First-principles data

1. HgF2 in Fm-3m: PET-OMAD-S (machine-learned potential) (remark: without LO-TO splitting) top optical phonon 230 cm⁻¹
2. gold in #225, external pressure of 1.5 GPa: DFT-PBEsol volume 16.8 Å³ per atom [expt.: Au (Fm-3m) at ambient pressure: volume 16.88 Å³/atom (293 K, diffraction)]
3. aluminium in #225, (110) plane strained biaxially by +0.5%: DFT-PBEsol (remark: doubtful: the k-mesh, or the interpolation on it, may be too coarse) electron-phonon coupling constant λ 0.414, electrons' mean free path at 300 K 22.62 nm [expt.: unstrained Al (Fm-3m): electron–phonon coupling constant 0.38 (by McMillan's formula, inverted McMillan formula from Tc and the Debye temperature)]
4. PtRhMo2 in #99: DFT-PBEsol (remark: without LO-TO splitting) top optical phonon 270 cm⁻¹